As measured, Co2As2O7 (P-1) has a volume of 11.81 Å³/atom (295 K, diffraction). trigonal cobalt pyroarsenate (space group P-31m, no. 162) was studied in r²SCAN+U, where its average volume per atom equals 13.6 Å^3/atom.